Computed values

Within PBEsol+D3, BiNa2Cs (space group Fm-3m) is found to have a volume per atom of 32.9 Å³ per atom.
Within DFT (r2SCAN), Al2FeTi4O (space group P-3m1) (remark: doubtful) is found to have a volume per atom of 14.1 Å³ per atom.
Ir3Al3Ti2 (space group R-3m) was studied in hybrid DFT (HSE06), where its volume per atom equals 14.7 Å³ per atom.
B2SbAs (space group Cm) (Cm ordering, 56% unlike pairs) was studied in DFT-PBEsol, where its volume per atom equals 15.6 Å³ per atom.
Within DFT (r2SCAN), Zn5PbTe6 (space group P3m1) is found to have a volume per atom of 31.0 Å³ per atom.
Pd2FeSe2 (space group Ibam) (uniaxial [010] strain of -1.6%) was studied in PET-OMat-S (machine-learned potential), where its volume per atom equals 16.1 Å³ per atom.
Sn8GePb7 (space group P-4) was studied in DFT (r2SCAN), where its volume per atom equals 37.4 Å³ per atom.
HfCdCu2Se4 (space group Fmm2) was studied in SevenNet-0 (machine-learned potential), where its volume per atom equals 25.2 Å³ per atom.
TiSnSSe3 (space group Pm) was studied in BEEF-vdW, where its volume per atom equals 26.7 Å³ per atom.
Within DFT-PBEsol, hcp Cu is found to have a volume per atom of 11.5 Å³ per atom. When Cu (Fm-3m) is measured, the volume is 11.81 Å³/atom (diffraction).
Ru3CoW (space group Cm) (uniaxial [001] strain of +1%) was studied in PET-OMAD-S (machine-learned potential), where its volume per atom equals 13.2 Å³ per atom.
AgCuAl2O4 (space group P-6m2) was studied in DFT-PBEsol, where its volume per atom equals 10.4 Å³ per atom.
CdK2Ge (space group Cmcm) (at p = 3 GPa) was studied in DFT-PBEsol, where its volume per atom equals 28.7 Å³ per atom.
Within HSE06+D3, C22H14 (space group P-1) is found to have a volume per atom of 9.3 Å³ per atom. Experiment gives C22H14 (P-1) a volume of 9.94 Å³/atom (200 K, diffraction).
W3TaS5Te3 (space group Pm) was studied in r²SCAN+D3(BJ), where its volume per atom equals 21.0 Å³ per atom.
Ni4RuCo3Si4 (space group P-1) (+2% equibiaxial strain in (100)) was studied in DFT-PBEsol, where its volume per atom equals 11.1 Å³ per atom.
Within r²SCAN+rVV10, ZnHg5STe5 (space group P3m1) is found to have a volume per atom of 32.0 Å³ per atom.
Within DFT-PBEsol, VNbO5 (space group P4/nmm) is found to have a volume per atom of 13.2 Å³ per atom.
C2H12N12O4 (space group C2/c) (at p = 1 GPa) was studied in HSE06+D3, where its volume per atom equals 8.7 Å³ per atom. In the lab, C2H12N12O4 (C2/c) at ambient pressure shows a volume of 9.21 Å³/atom (173 K, diffraction).
Al3InSTe5 (space group Cm) was studied in rVV10, where its volume per atom equals 31.1 Å³ per atom.
RuMn (space group Pm-3m) was studied in DFT (r2SCAN), where its volume per atom equals 13.5 Å³ per atom.
Within DFT (r2SCAN), HfCs2F4Br2 (space group C2/m) is found to have a volume per atom of 28.3 Å³ per atom.
BiS2 (space group C2/m) was studied in r²SCAN+D3(BJ), where its volume per atom equals 24.0 Å³ per atom.
SnRuLa3 (space group Pm-3m) was studied in SCAN, where its volume per atom equals 31.7 Å³ per atom.